Computed values

Q: What does EAM (force field) give for orthorhombic TiTaMo$_{4}$ [Amm2, No. 38] (+1.6% uniaxial deformation along [001])?
A: The ΔE vs. the undeformed cell is 3.360 meV/atom and the uniaxial stress (+ tensile, − compressive) is 4.160 GPa.

Q: What does DFT (LDA) give for rhombohedral HfSnO$_{4}$ [R$\bar{3}$m, No. 166]?
A: The calculated band gap is 2.19 eV.

Task: estimate the rigid-ion Morse (force field) result for orthorhombic MgZnSiO$_{4}$ [Imma, No. 74] ((001)-plane biaxial strain: -0.8%).
Answer: V/N 9.8 Å^3/atom

Task: estimate the GW (G₀W₀@PBE) result for alpha-Li$_{2}$O ((111)-plane biaxial strain: +1.6%).
Answer: calculated band gap 7.17 eV
When unstrained Li2O (Fm-3m) is measured, the band gap is 8.0 eV.

Task: estimate the DFT (LDA) result for hexagonal NbSeTe [P6$_{3}$mc, No. 186].
Answer: density of states within about 0.2 eV of the Fermi energy 1.016 states/eV per atom

Task: estimate the DFT (PBE) result for rock-salt WN.
Answer: V/N 10.3 Å^3/atom
In experiments on WN (P-6m2), the volume is 10.23 Å³/atom (diffraction).

Task: estimate the DFT (r2SCAN) result for trigonal InAl$_{2}$Sb$_{3}$ [P3m1, No. 156].
Answer: B$_{0}$ 52 GPa

Task: estimate the DFT (LDA) result for monoclinic ordered In$_{0.5}$Ga$_{0.5}$Se$_{0.5}$Te$_{0.5}$ [Cm, No. 8] (remark: doubtful: the gap is so narrow that the bands may be crossed or inverted).
Answer: calculated band gap 0.14 eV